Compound, Symmetry, Case, measured, Functional, Remark, Result
CdZrPbO5, P-1, -, -, SevenNet-0 (machine-learned potential), -, lowest zone-center optical phonon frequency (negative if imaginary) 56.65 cm-1
HfTiS4, P-3m1, +3.6% biaxial strain in the (0001) plane, -, r2SCAN+rVV10, -, "theoretical direct gap E_g,dir 0.490 eV"
Ge₉Sn₅, R3m, -, -, DFT-PBEsol, -, theoretical band gap E_g 0.0 eV
LiTiPdIn, F4̄3m, -, -, PET-OMAD-S (machine-learned potential), -, average volume per atom 16 Å³/atom
As₂Se₃, C2/m, -, "As2Se3 (phase not stated): smallest direct gap 2.0 eV (single crystal, 300 K, optical absorption)", HISS, -, "theoretical direct gap E_g,dir 1.351 eV"
Ta2Cu, I4/mcm, -, -, EAM (force field), without LO-TO splitting, top zone-centre optical mode 292 cm-1
Ti₃Ir₂NiZn₃, P6̄2m, -, -, DFT-r2SCAN, -, electron-phonon resistivity at 300 K 123 μΩ-cm
CaMoN₂, P6₃/mmc, -, -, DFT-HSE06, -, "theoretical direct gap E_g,dir 1.715 eV"
NaBO₂, Cmc2₁, +3% strain applied along the [010] axis, unstrained NaBO2 (R-3c): volume 11.08 Å³/atom (diffraction), vdW-DF3-opt2, doubtful: it relaxed to a cell whose proportions differ from the given one's by over 8%, average volume per atom 13 Å³/atom
KAgC₂, P4/mmm, -, highest zone-centre phonon 1963 cm⁻¹ (Raman), optB86b-vdW, without LO-TO splitting, top zone-centre optical mode 1971 cm-1
Rb₂KNa₃F₆, C2, -, -, DFT-PBEsol, -, average volume per atom 17 Å³/atom
CdZn₅STe₅, Cm, -, -, DFT-PBEsol, doubtful, mean high-frequency relative permittivity 8.546; directionally averaged long-wavelength refractive index 2.923